Within HSE06 hybrid DFT, rhombohedral SrY2Al9 in R-3m (on the lattice of LaY2Al9) is found to have a calculated VBM–CBM gap of 0.0 eV. Within CAM-B3LYP, Mg3Zn2S3Se2 in R3m (at 1 GPa) is found to have a calculated VBM–CBM gap of 5.9 eV. orthorhombic Ba2Sb2O7 in Imma was studied in GW (G0W0 from r2SCAN), where its calculated VBM–CBM gap equals 3.2 eV. Within sX-LDA, orthorhombic Cd2Mg2S3Se in Pmm2 (at 1 GPa) is found to have a calculated VBM–CBM gap of 2.4 eV. Within r2SCAN0, rhombohedral ZrSe2 in R-3m (at 1 GPa) is found to have a calculated VBM–CBM gap of 1.7 eV. In the lab, ZrSe2 (P-3m1) at ambient pressure shows a band gap of 1.18 eV. Within N12-SX, SrMg2P2 in P-3m1 (+0.8% uniaxial strain along [0001]) is found to have a calculated VBM–CBM gap of 2.1 eV. In4P3Sb in P3m1 was studied in PBE0-1/3, where its calculated VBM–CBM gap equals 1.2 eV. cubic MgPtAs in F-43m was studied in N12, where its calculated VBM–CBM gap equals 0.0 eV. Within PBEsol0, rhombohedral ordered Cd0.25Zn0.75O in R-3m (remark: doubtful) is found to have a calculated VBM–CBM gap of 2.6 eV. In the lab, Cd0.25Zn0.75O (alloy, P63mc) shows a band gap of 2.46 eV (film, near-band-edge luminescence). Within optB88-vdW, VNbC in R3m is found to have a calculated VBM–CBM gap of 0.0 eV. Within evGW0@PBEsol, cubic CaPbF6 in Fm-3m (at 6 GPa) is found to have a calculated VBM–CBM gap of 8.3 eV. rhombohedral Zr3N4 in R-3m (+0.8% biaxial strain in the (0001) plane) was studied in evGW0@r2SCAN, where its calculated VBM–CBM gap equals 1.6 eV. As measured, unstrained Zr3N4 (cubic Th3P4 type, I-43d) has a band gap of 1.6 eV (direct; spectroscopy combined with theory, soft X-ray spectroscopy).